First-principles data

Calculations on ordered Ge0.25Si0.75O2 in P2/m (ε_biax = +1% in the (001) plane) with HSE06@PBE yield a computed smallest direct gap of 5.309 eV.

With PET-OMat-S (machine-learned potential), we obtain for MoW2O9 in Cmmm (-1.5% uniaxial strain along [001]) an energy relative to the unstrained cell of 5.896 meV/atom and a uniaxial stress, positive in tension of -8.299 GPa.

With GFN1-xTB (tight binding), we obtain for GeSi2 in P3m1 (-1% uniaxial strain parallel to [0001]) a lowest optical phonon at the zone centre (negative if imaginary) of 61.82 cm⁻¹.

Calculations on Cs2PbSnCl6 in P4/mmm with GGA-PBE yield a hole mass (harmonic mean over directions) of 0.164 m_e.

With PET-OMat-S (machine-learned potential), we obtain for FePO3 in R3m a bulk modulus of 82 GPa.

With LAK, we obtain for In2AlP2Sb in P3m1 a computed smallest direct gap of 0.336 eV.

With PBE+D3(BJ), we obtain for WMoO2S2 in P-6m2 (+1% biaxial strain in the (0001) plane) a density of states within about 0.2 eV of the Fermi level of 0.126 states/eV per atom, an energy relative to the unstrained cell of 3.199 meV/atom and a mean in-plane stress, positive in tension of 3.855 GPa.

Calculations on NaCuCl2 in P4/mmm with PET-OMat-S (machine-learned potential) (remark: without LO-TO splitting) yield a highest zone-center phonon frequency of 264 cm⁻¹.

With GFN1-xTB (tight binding), we obtain for rock-salt AgCl in Fm-3m (ε_biax = +1% in the (001) plane) a volume of 22.0 Å³ per atom. As measured, unstrained AgCl (Fm-3m) has a volume of 21.33 Å³/atom (diffraction).

Calculations on TiV3O8 in Cm (-3.6% biaxial strain in the (001) plane) with WC yield a density of states within about 0.4 eV of the Fermi level of 0.381 states/eV per atom, a spin polarisation near the Fermi level of 84.11 % and a largest spin moment on one atom of 1.105 μB.

With PBE+D3(BJ), we obtain for Pt2Te3 in R-3m a lattice constant a of 4.018 Å, a lattice constant c of 49.94 Å, a density of 11.03 g/cm³, a mean distance to the nearest neighbour of 2.663 Å, a shortest distance from Pt to its first shell of neighbours of 2.618 Å and a longest distance from Pt to its first shell of neighbours of 2.730 Å. As measured, it has a = 4.003, c = 50.89 Å (diffraction).

Calculations on ordered Mg0.5Cd0.5S in P3m1 (-0.5% uniaxial strain parallel to [1-100]) with HSE06@PBE yield a computed smallest direct gap of 2.821 eV.